DFT results

## monoclinic Ba₂Sn₃O₈ (space group C2/m), +0.75% (001) biaxial strain
GGA-PBEsol results
remark: without LO-TO splitting
top optical phonon: 593 cm-1

## orthorhombic Ir₂CuPtAl₄ (space group C222)
TPSS results
density of states within about 0.2 eV of the Fermi level: 0.307 states/eV per atom

## cubic VCu₃ (space group Pm3̄m)
HSE results
bulk modulus: 113 GPa

## monoclinic NaLiAu₂F₈ (space group C2/m)
HSE results
shortest distance from F to its first shell of neighbours: 1.909 Å
longest distance from F to its first shell of neighbours: 1.928 Å

## CsNaSeF6 (space group P312), +1% biaxial strain in the (0001) plane
DFT-LDA results
energy relative to the unstrained cell: 0.467 meV/atom
mean in-plane stress, positive in tension: 0.396 GPa

## monoclinic La₂InSbTe₆ (space group Cm)
DFT-LDA results
volume: 34.9 Å³/atom

## Rb2NaCaF6 (space group Fm-3m)
HSE results
longitudinal speed of sound in a polycrystal: 3.671 km/s
transverse speed of sound in a polycrystal: 1.558 km/s
elastic Debye temperature: 200.3 K

## orthorhombic Ba₂SnS₄ (space group Ama2)
r2SCAN+D3(BJ) results
volume: 30.0 Å³/atom
experiment: Ba2SnS4 (Pna21): volume = 29.54 Å³/atom (diffraction)